Simulation summary

rhombohedral Ge3Si3N8 (R3, no. 146), N(i)^{0}, 28-atom cell, from the pure elements | DFT-PBEsol | ΔEf 3.5 eV
MgCdZn2S4 (Amm2), neutral S vacancy (next to 2 Mg and 2 Zn), 32-atom cell, from the pure elements | DFT-PBEsol | ΔEf 4.0 eV
rutile MoO2 (P42/mnm) | SevenNet-0 (machine-learned potential) | average volume per atom 12 A^3/atom [expt.: volume = 11.02 Å³/atom (diffraction)]
2H graphite (carbon), ultrathin sheet, 4 layers | DFT (r2SCAN) (remark: doubtful) | electron work function 4.4 eV [expt.: C (graphene, P63/mmc): work function = 4.5 eV (monolayer, UPS)]
Pd (Fm-3m), (111) surface, 6.7 Å film | DFT-PBEsol | specific surface energy 1.8 J m-2 [expt.: Pd (fcc, Fm-3m): mean surface energy = 2.1 J/m²]
CdPb3O4 (P4mm), sheet, 2 layers | rev-vdW-DF2 | cleavage energy 0.3 J m-2
CaZnC2O6 (R-3), Ga substituting for C, 1 in 8 | r2SCAN+D3(BJ) (remark: doubtful: the cell isn't fully relaxed) | net magnetic moment of the simulation cell (spin only) 1 μ_B | maximum local spin moment 0.160 μ_B
monoclinic Al3NPSb (Cm, no. 8), (010) surface, 7.3 Å film | DFT (r2SCAN) | mean distance to the closest neighbouring atom 2.068 Å | z_max − z_min of the slab's atomic positions 6.854 Å | smallest interatomic separation 1.796 Å
Sc2BC2, (110) film, about 9 Å thick, with Be for the outermost Sc | DFT-PBE | average DOS within approximately ±0.2 eV of the Fermi level 0.433 states/eV per atom
monoclinic ZrWGa6 (C2/m, no. 12) | DFT-PBE | enthalpy of formation -0.2 eV/atom
CdZn3O4 (P3m1), neutral Zn-on-Cd antisite, 32-atom cell | PBE0@PBE | theoretical largest gap near EF 2.634 eV | theoretical HOMO-LUMO energy gap ΔEHL 2.634 eV [expt.: CdZn3O4 (alloy, P63mc): band gap = 2.46 eV (film, near-band-edge luminescence)]
Sr2MgWO6 (I4/m) | HSE06@PBE | theoretical energy gap 4.8 eV [expt.: optical gap = 3.6 eV (onset of absorption, approximate)]